First-principles data

We ran GGA-PBE on PtPd5Si3 in No. 38 (ε_[001] = +0.75%, uniaxial) and found that its density of states within about 0.2 eV of the Fermi energy is 0.208 states/eV per atom, its strain energy Es is 0.213 meV atom⁻¹ and its σ (uniaxial, tension positive) is 0.640 GPa.
We ran WC on MnP-type platinum monosilicide (biaxially strained by +1% in the (001) plane) and found that its density of states within about 0.2 eV of the Fermi energy is 0.229 states/eV per atom.
When SrAu5 in No. 191 (ε_[0001] = +1.5%, uniaxial) is calculated with r²SCAN, the density of states within about 0.2 eV of the Fermi energy is 0.297 states/eV per atom, the strain energy Es is 1.736 meV atom⁻¹ and the σ (uniaxial, tension positive) is 1.865 GPa.
In the lab, BaCoSO (Cmcm) shows an ordered moment of 3.017 μB (orthorhombic, BaZnSO type, single crystal, for Co, 100 K, neutron Laue diffraction refinement). We ran WC on BaCoSO in No. 63 and found that its density of states within about 0.2 eV of the Fermi energy is 0.623 states/eV per atom, its spin polarisation in the vicinity of the Fermi level is -53.93 % and its maximum site-projected spin moment is 2.278 μB.
When Zr2NSe in No. 123 (same cell size and shape as Zr2NS) is calculated with GGA-PBEsol, the density of states within about 0.2 eV of the Fermi energy is 0.536 states/eV per atom and the avg. Fermi velocity vF is 7.734 10⁵ m/s.
We ran r²SCAN on D019 Zr3Al and found that its density of states within about 0.2 eV of the Fermi energy is 0.809 states/eV per atom.
When rock-salt carborundum in No. 225 is calculated with DFT-LDA, the density of states within about 0.2 eV of the Fermi energy is 0.177 states/eV per atom and the avg. Fermi velocity vF is 5.416 10⁵ m/s.
When Pb2ZrNbO6 in No. 99 is calculated with GGA-PBE, the density of states within about 0.2 eV of the Fermi energy is 0.276 states/eV per atom.
We ran GGA-PBE on NbV2W3 in No. 65 (remark: doubtful: the k-mesh, or the interpolation on it, may be too coarse) and found that its density of states within about 0.2 eV of the Fermi energy is 0.763 states/eV per atom.
When InSn3 in Fm-3m (+1.6% uniaxial strain along [111], other dimensions held) is calculated with GGA-PBEsol, the density of states within about 0.2 eV of the Fermi energy is 0.583 states/eV per atom, the strain energy Es is 1.275 meV atom⁻¹ and the σ (uniaxial, tension positive) is 0.829 GPa.
When TiPbCSn in Pmm2 is calculated with GGA-PBE, the density of states within about 0.2 eV of the Fermi energy is 0.584 states/eV per atom, the spin polarisation in the vicinity of the Fermi level is -14.90 % and the maximum site-projected spin moment is 0.886 μB.
When Sn5Ge3 in No. 215 is calculated with LAK, the density of states within about 0.2 eV of the Fermi energy is 0.011 states/eV per atom.